DFT results

When Ru3PdAl4 (space group Pmmm, no. 47) is calculated with r2SCAN+SOC, the formation energy from the elements is -0.84 eV atom⁻¹.
We ran rev-vdW-DF2 on Ti2NbN3 (space group Immm) and found that its formation energy from the elements is -1.65 eV atom⁻¹.
We ran LDA on MgCd2Zn3S6 (space group Pmm2) (remark: doubtful: it includes the strain energy of another functional's geometry) and found that its formation energy from the elements is -0.87 eV atom⁻¹.
We ran HSE06 on KYO2 (space group P63/mmc, no. 194) (remark: doubtful: it includes the strain energy of another functional's geometry) and found that its formation energy from the elements is -2.85 eV atom⁻¹.
When Y3Cu (space group P4/mmm) is calculated with PBEsol, the formation energy from the elements is -0.08 eV atom⁻¹.
We ran LDA on Ge2Se3 (space group R-3m, no. 166) and found that its formation energy from the elements is -0.21 eV atom⁻¹.
When Lu3SnC (space group Pm-3m, no. 221) is calculated with PBEsol+SOC (remark: doubtful: it includes the strain energy of another functional's geometry), the formation energy from the elements is -0.70 eV atom⁻¹.
We ran PBEsol on Ti3Cu (space group P4/mmm, no. 123) and found that its formation energy from the elements is -0.07 eV atom⁻¹.
When zinc-blende beryllium sulfide (space group F-43m, no. 216) is calculated with optB86b-vdW, the formation energy from the elements is -1.24 eV atom⁻¹. Experiment gives it a formation enthalpy of -233 kJ/mol (298 K, thermochemical tables).
When YCuSe2 (space group P2/m, no. 10) is calculated with r2SCAN+D3(BJ), the formation energy from the elements is -1.43 eV atom⁻¹.
When LiCdPTe4 (space group I-4, no. 82) is calculated with BEEF-vdW, the formation energy from the elements is -0.23 eV atom⁻¹.
When Y3NiIn2Al3 (space group P-62m, no. 189) is calculated with MACE-MPA-0 (machine-learned potential), the formation energy from the elements is -0.52 eV atom⁻¹.
We ran HSE06 on TiWB2 (space group Amm2, no. 38) and found that its formation energy from the elements is -0.87 eV atom⁻¹.
We ran r2SCAN+D3(BJ) on GeInSbSe (space group P3m1, no. 156) and found that its formation energy from the elements is -0.28 eV atom⁻¹.
We ran r2SCAN+rVV10 on Cu2P (space group Fm-3m, no. 225) and found that its formation energy from the elements is -0.12 eV atom⁻¹.
We ran r2SCAN+D3(BJ) on B4PAsSb2 (space group Pmm2, no. 25) and found that its formation energy from the elements is 0.09 eV atom⁻¹.